DFT results

LDA predicts that sodium tetraiodoindate (space group No. 156) has a calculated band gap of 0.0 eV. revPBE+D3(BJ) gives hcp elemental silver (space group No. 194) (remark: without LO-TO splitting) a highest zone-center phonon of 192 cm⁻¹. MACE-MPA-0 (machine-learned potential) predicts that cobalt nickel germanide (Co<sub>4</sub>NiGe) (space group No. 187) has a volume of 11 Å³ per atom. PBE predicts that K<sub>2</sub>VSbO<sub>6</sub> (space group No. 225) (external pressure of 9 GPa) (remark: doubtful) has a static dielectric constant of 45. PET-MAD-S 1.6 (machine-learned potential) gives AlB2-type YB2 (space group P6/mmm) (+2% biaxial strain in the (0001) plane) an energy relative to the unstrained cell of 10.35 meV/atom and a mean in-plane stress, positive in tension of 6.650 GPa. MACE-MPA-0 (machine-learned potential) predicts that FeAl2O4 (space group Fd-3m) has a volume of 10 Å³ per atom. In experiments on it, the volume is 9.69 Å³/atom (diffraction). PBE gives Ge<sub>2</sub>BiSb<sub>3</sub>Se<sub>8</sub> (space group No. 21) a volume of 27 Å³ per atom. PBEsol+D3(BJ) gives AgAlSSe (space group No. 9) (under biaxial strain of +1.5% in the (010) plane) a hole mass (harmonic mean over directions) of 0.499 m_e.